First-principles data

According to r²SCAN, Cs3P7 (P41) has a volume of 35.4 Å³ per atom. At the r²SCAN level, OsTe2 (Pnnm) shows a volume of 23.2 Å³ per atom. When OsTe2 (Pa-3) is measured, the volume is 21.81 Å³/atom (diffraction). According to r2SCAN+rVV10, AlLiRb2H6 (Fm-3m, no. 225) has a volume of 12.9 Å³ per atom. According to r²SCAN, SnMgBaRb3 (P4/nmm, no. 129) has a volume of 62.3 Å³ per atom.